Calculated properties

r2SCAN predicts that C4N4NbTa6W (#42) (ε_[010] = -1%, uniaxial) has a volume per atom of 11 Å³ per atom. MACE-MPA-0 (machine-learned potential) gives Ba4CoPdSr6 (#47) a volume per atom of 49 Å³ per atom. PET-OMat-S (machine-learned potential) predicts that Ge2LiP3 (#8) has a volume per atom of 21 Å³ per atom. r2SCAN gives Cs2CeI6 (P-3m1) a volume per atom of 48 Å³ per atom. MACE-MPA-0 (machine-learned potential) predicts that Bi3La2PtRh4 (#115) has a volume per atom of 22 Å³ per atom. HSEsol predicts that Ta2W3 (#139) has a volume per atom of 16 Å³ per atom. PET-OMat-S (machine-learned potential) gives Cd2GeSiAs4 (P1) a volume per atom of 26 Å³ per atom. PBEsol gives GaO6Y3 (#36) ((001)-plane biaxial strain: +1%) a volume per atom of 13 Å³ per atom. r2SCAN gives Mg2TlY3 (#164) a volume per atom of 27 Å³ per atom. PBEsol gives CaCePd2As2 (Pmma) (-2.4% uniaxial strain along [001]) a volume per atom of 20 Å³ per atom. r2SCAN gives FN5Y6 (#12) ((001)-plane biaxial strain: -2%) a volume per atom of 14 Å³ per atom. SevenNet-0 (machine-learned potential) gives CuNiY (#51) (remark: doubtful: it relaxed to a cell whose proportions differ from the given one's by over 8%) a volume per atom of 17 Å³ per atom. HSE06 gives S2Se2V5 (#12) ((001)-plane biaxial strain: +2.4%) a volume per atom of 15 Å³ per atom. r2SCAN gives C4CrMo2W (#38) a volume per atom of 10 Å³ per atom. rVV10 gives C2H6N10S2 (#2) ((001)-plane biaxial strain: -1%) a volume per atom of 11 Å³ per atom. HSE06 predicts that C54 titanium digermanide (#70) has a volume per atom of 16 Å³ per atom. Experimentally, TiGe2 (Fddd) has a volume of 15.97 Å³/atom (diffraction). r2SCAN predicts that GePtSiTi (#99) has a volume per atom of 15 Å³ per atom. vdW-DF-C09 gives CrMn6Ti5 (#71) (2.5 GPa) a volume per atom of 12 Å³ per atom. PET-OMat-S (machine-learned potential) predicts that BeCdHg4Te8Zn2 (#8) has a volume per atom of 33 Å³ per atom. rev-vdW-DF2 predicts that O6S2Zr (#164) has a volume per atom of 15 Å³ per atom. PBEsol gives Ag2MgSiO4 (I-4) a volume per atom of 13 Å³ per atom. r2SCAN gives K3CrO4 (potassium chromate(V)) (#121) a volume per atom of 18 Å³ per atom. PBEsol predicts that RhCo4Ga5 (P4/mmm) has a volume per atom of 12 Å³ per atom. PET-OMat-S (machine-learned potential) predicts that As2Ca2Cl2OTi2 (#139) has a volume per atom of 20 Å³ per atom.